DFT results

Crystal & Space group & System & observed & Method & Average volume per atom [Å3/atom] \\
\hline
delta′-Ti$_{2}$N & #141 & -1% biaxial strain in the (100) plane & unstrained Ti2N (I41/amd): volume 12.58 Å³/atom (diffraction) & PET-OMat-S (machine-learned potential) & 12.6 \\
Ga$_{5}$InP$_{6}$ & #156 & - & - & PET-OMAD-S (machine-learned potential) & 21.0 \\